DFT results

r2SCAN gives Ti₃NSe₃ (P2₁/m) a volume of 17 Å³ per atom.
r2SCAN+rVV10 predicts that AmLi₂Br₆ (P3̄1m) has a volume of 28 Å³ per atom.
r2SCAN gives ReMgEu₂O₆ (P2₁/c) a volume of 12 Å³ per atom.
r2SCAN gives AuCu₄Mn (F4̄3m) a volume of 13 Å³ per atom.
r2SCAN+U gives Ni₂ZnAsO₆ (P1) a volume of 10 Å³ per atom.
Experimentally, SrSn4 (Cmcm) has a volume of 28.32 Å³/atom (293 K, diffraction). r2SCAN predicts that SrSn4 (Imma) has a volume of 29 Å³ per atom.
r2SCAN+U gives CuTl₂F₈ (C2/m) a volume of 13 Å³ per atom.
r2SCAN+rVV10 predicts that Sc₂Tl₂TeS₆ (C2/m) has a volume of 25 Å³ per atom.
r2SCAN predicts that HfCo4As2 (P42/mnm) has a volume of 13 Å³ per atom.
r2SCAN gives Zn₅Pd₂La (Immm) a volume of 18 Å³ per atom.
r2SCAN predicts that Ag₄Sb (I4/m) has a volume of 19 Å³ per atom.
r2SCAN gives Ir₃U₃Sb₄ (I4̄3d) a volume of 23 Å³ per atom.